Task: estimate the BLYP result for MoFe2Pt3 (P4/mmm) (biaxially strained by -0.8% in the (001) plane).
Answer: density of states within about 0.2 eV of the Fermi level 0.705 states/eV per atom, spin polarisation near the Fermi level -12.53 % and largest spin moment on one atom 2.848 μB

Q: What does LDA give for TiReSe2Te2 (C2/m) (remark: doubtful: it includes the strain energy of another functional's geometry)?
A: The formation energy is -0.4 eV/atom.

Q: What does MACE-MPA-0 (machine-learned potential) give for V5Al4 (I4/mmm)?
A: The elastic constant C44 is 88.53 GPa, the Poisson's ratio (Hill average) is 0.302, the longitudinal speed of sound in a polycrystal is 6.302 km/s, the transverse speed of sound in a polycrystal is 3.353 km/s and the elastic Debye temperature is 461.3 K.

Task: estimate the PET-MAD-S 1.6 (machine-learned potential) result for Hf2AuAl (I4/mmm).
Answer: bulk modulus 133 GPa

When unstrained CoPt3 (Pm-3m) is measured, the volume is 14.06 Å³/atom (diffraction).
Q: What does BEEF-vdW give for CoPt3 (Pm-3m) (-1.5% [110] uniaxial strain)?
A: The volume is 15 Å³/atom.

Q: What does WC give for GeSiO4 (I41md)?
A: The calculated smallest direct gap is 3.172 eV.

Task: estimate the r2SCAN result for Fr2NaLiTe2 (P-4m2).
Answer: volume 39 Å³/atom

Task: estimate the PBEsol result for Ag2SiS3 (P21/c) (biaxially strained by +2% in the (001) plane).
Answer: volume 21 Å³/atom

Task: estimate the SevenNet-l3i5 (machine-learned potential) result for Cu5Pt3 (P4/mmm).
Answer: formation energy -0.2 eV/atom

Q: What does r2SCAN give for Fe7Ni9 (I4/mmm) (remark: not the ground state; doubtful)?
A: The density of states within about 0.4 eV of the Fermi level is 1.093 states/eV per atom, the spin polarisation near the Fermi level is -16.09 % and the largest spin moment on one atom is 3.139 μB.

Q: What does HSE06 give for CsBe4As2P (C2/m)?
A: The calculated smallest direct gap is 1.431 eV.

As measured, unstrained SiC (4H, P63mc) has a hole mass of 1 m_e (300 K).
Q: What does GFN1-xTB (tight binding) give for 15R-SiC (under +0.75% shear between [11-20] and [1-100])?
A: The hole mass (harmonic mean over directions) is 0.881 m_e, the energy relative to the unstrained cell is 0.271 meV/atom and the shear stress is 1.030 GPa.

Task: estimate the HSE06 result for IrPTe (Pmn21).
Answer: calculated band gap 1.0 eV

Task: estimate the PET-OMat-S (machine-learned potential) result for Ta2Mo4C3 (Cm).
Answer: shear modulus (Hill average) 122.7 GPa, Young's modulus (Hill average) 316.1 GPa, energy relative to the C2/m order with 50% unlike pairs 0.603 meV/atom, Poisson's ratio (Hill average) 0.288, longitudinal speed of sound in a polycrystal 6.106 km/s and transverse speed of sound in a polycrystal 3.332 km/s

Q: What does mBEEF give for Ta2MoGe2Si4 (C2) (at 6 GPa)?
A: The density of states within about 0.2 eV of the Fermi level is 0.307 states/eV per atom.

Task: estimate the PBEsol result for Fe12GaGe3 (Imm2) (spins ferromagnetic).
Answer: density of states within about 0.4 eV of the Fermi level 0.828 states/eV per atom, spin polarisation near the Fermi level -18.07 % and largest spin moment on one atom 2.094 μB

Q: What does r2SCAN give for Lu2SiSe (R-3m)?
A: The density is 8.235 g/cm³, the mean distance to the nearest neighbour is 2.813 Å, the lattice constant a is 4.005 Å, the lattice constant c is 19.90 Å and the mean distance from the Lu site to its 6 nearest neighbours is 2.847 Å.

Q: What does r2SCAN give for YAgCuZn (F-43m)?
A: The density of states within about 0.2 eV of the Fermi level is 0.660 states/eV per atom and the mean Fermi velocity is 5.196 10⁵ m/s.

Task: estimate the LDA result for Rb2SrZn2S4 (C2/m).
Answer: calculated smallest direct gap 2.006 eV

Task: estimate the r2SCAN result for CdHg2Zn2Se5 (R3m).
Answer: volume 27 Å³/atom

Q: What does SevenNet-0 (machine-learned potential) give for CsScHgF6 (P312)?
A: The lowest optical phonon at the zone centre (negative if imaginary) is 45.71 cm⁻¹.

Q: What does r2SCAN give for Na2AgBiS4 (I-4)?
A: The calculated smallest direct gap is 0.684 eV.

Q: What does r2SCAN+D3(BJ) give for Zr4S2Se5Te (P3m1) (biaxially strained by -0.75% in the (0001) plane)?
A: The strain normal to the (0001) plane is 0.341 %.

Q: What does PET-MAD-S 1.6 (machine-learned potential) give for NbV3Rh12 (Im-3m)?
A: The formation energy is -0.5 eV/atom.